Within DFT (r2SCAN), Al$_2$GaNi$_2$ in No. 107 is found to have a formation energy of -0.45 eV per atom.
Within Boltzmann equation in r2SCAN, AgInGeTe4 in I-4 (temperature: 300) is found to have a mean lattice thermal conductivity in r2SCAN at 300 K of 1.82 W/(m K), a lattice thermal conductivity in its worst direction at 300 K by the Boltzmann equation in r2SCAN of 1.63 W/(m K), a ratio of the best direction's lattice thermal conductivity to the worst's at 300 K by the Boltzmann equation in r2SCAN of 1.37, a mean width of the phonons, as a share of their frequency, at 300 K by the Boltzmann equation in r2SCAN of 1.89 % and a share of the lattice thermal conductivity that is tunnelling between modes at 300 K by the Boltzmann equation in r2SCAN of 2.45 %.
Within hybrid DFT (HSE06), ordered BeTe$_{0.5}$Se$_{0.5}$ in No. 33 is found to have a net magnetic moment of 0.00 μB per atom.
Within HSE06, with r2SCAN's spin-orbit correction, ordered CdSe$_{0.25}$S$_{0.75}$ in No. 115 (wavelength: 405, thickness: 500, diameter: 20, bias: 1.2, gap: HSE06, bands: semilocal) is found to have a theoretical band gap in the photodiode of 1.85 eV.
Within DFT (r2SCAN), AuSrSb in No. 194 is found to have a theoretical band gap of 0.00 eV.
Within r2SCAN+rVV10, the Bi$_2$Sr$_3$O (120) surface in No. 55 is found to have a surface energy of 0.66 J/m².
MnAg$_2$O$_3$ in No. 12 was studied in DFT (r2SCAN), where its theoretical least direct gap equals 0.80 eV and its theoretical band gap with spin-orbit coupling equals 0.67 eV.
Ga$_{12}$BaO$_{19}$ in No. 186 was studied in DFT (r2SCAN), where its volume equals 10.5 Å³ per atom.
ice XI (H$_2$O) was studied in optB86b-vdW, where its theoretical band gap equals 5.46 eV. Experiment gives H2O (ice, P63/mmc) an optical gap of 7.4 eV (ultraviolet absorption edge).
BiPb$_8$ in No. 139 was studied in DFT (r2SCAN), where its formation energy equals 0.01 eV per atom.
Within DD-r2SCANH, TbPbF$_5$ in No. 156 (remark: 4f levels left out) is found to have an excess of the least direct gap over the band gap by DD-r2SCANH of 1.15 eV.
BiSb$_2$Te$_3$ in No. 164 was studied in r2SCAN+rVV10, where its net magnetic moment equals 0.00 μB per atom.
Within DFT (r2SCAN), Cu$_3$Mg in No. 221 is found to have a theoretical band gap of 0.00 eV.
AlLiO$_2$ in No. 166 was studied in HSE06, on the structure from r2SCAN, where its electronic permittivity in HSE06 equals 2.75.
Within DFT (r2SCAN), Al$_4$Cu in No. 129 is found to have a shear modulus of 52 GPa and a Young's modulus of 133 GPa.
Within r2SCAN+rVV10, Ba$_3$P in No. 166 is found to have a formation energy of -0.75 eV per atom.
Within DFT (r2SCAN), Sn$_2$Ba$_3$O$_5$S$_2$ in No. 139 is found to have an electronic permittivity by r2SCAN of 4.92.
Within r2SCAN+rVV10, As2S3 in P31 is found to have a formation energy of -0.14 eV per atom. Measurements on As2S3 (amorphous) find a formation enthalpy of -66.9 kJ/mol (298.15 K).
Within DFT (r2SCAN), Sn$_2$Zn$_3$K$_2$Sb$_6$ in No. 82 is found to have a volume of 30.5 Å³ per atom.
HfIn$_6$S$_8$ in No. 225 was studied in r2SCAN+rVV10, where its width of the clear window above the lowest plasmon equals 0.00 eV, its width of the hyperbolic range of photon energy equals 0.00 eV, its chroma C* equals 12, its lightness L* equals 64, its redness a* equals 2 and its yellowness b* equals 12.
Within r2SCAN+U, VO in No. 63 is found to have a largest atomic moment of 2.15 μB, a magnetisation of 0.00 T and a lead of parallel spins over the best other order of -423 meV per magnetic atom.
FeYO$_3$ in No. 161 was studied in r2SCAN+U, with HSE06's ε∞, where its static dielectric constant equals 20.2.
Within DFT (r2SCAN), WO$_3$ in No. 227 is found to have a volume of 16.8 Å³ per atom. Experiment gives WO3 (P21/c) a volume of 13.22 Å³/atom (diffraction).
SbOCl$_2$ in No. 70 was studied in DD-r2SCANH with spin-orbit coupling, where its excess of the least direct gap over the band gap by DD-r2SCANH equals 0.17 eV.
SiS$_2$ in No. 72 was studied in evGW0, where its theoretical band gap equals 6.03 eV.
La$_2$GeI$_2$ in No. 166 was studied in r2SCAN+D4, where its formation energy equals -1.51 eV per atom.
PdCaNa$_8$ in No. 63 was studied in r2SCAN, for the best-conducting or the mean polarisation, where its energy of the lowest plasmon for the best-conducting or the mean polarisation equals 6.56 eV.
Within DFT (r2SCAN), the Nb$_2$TiC$_3$ (10$\bar{1}$2) surface in No. 164 is found to have a surface energy of 1.63 J/m².
hexagonal OsB$_2$ was studied in HSE06+D3, where its net magnetic moment equals 0.00 μB per atom.
TiPb$_4$Ge$_3$O$_{12}$ in No. 160 was studied in DFT (r2SCAN), where its net magnetic moment equals 0.00 μB per atom.
Within r2SCAN+rVV10, Cd$_2$HgSeS$_2$ in No. 119 is found to have a formation energy of -0.56 eV per atom.
Within DFT (r2SCAN), Ga$_6$Mg$_{16}$BaK$_8$F$_{48}$ in No. 225 is found to have a density of 3.57 g/cm³, an energy above competing phases of 83 meV/atom and a cohesive energy of 4.56 eV/atom.